When lead metastannate (Cmcm) is calculated with PBEsol, the mean atomic volume is 14.0 Å³ per atom. Experiment gives PbSnO3 (Fd-3m) a volume of 15.39 Å³/atom (diffraction). When Mg2Cd2ZnS5 (I-4m2) is calculated with MVS, the calculated E_g is 3.01 eV.